Calculated properties

Compound  Space group  Theory  V/N [Å^3/atom]  experiment
CaTi2O4  Cmcm  r2SCAN  10.7  volume 10.87 Å³/atom (diffraction)
PrCu4Ag  F-43m  r2SCAN  15.7  -